DFT results

## half-Heusler ZrCoBi
PBEsol results
lattice constant a: 6.140 Å
density: 10.30 g/cm³
mean distance to the nearest neighbour: 2.659 Å
shortest distance between two atoms: 2.659 Å
measured: a = 6.174 Å (polycrystal, X-ray diffraction)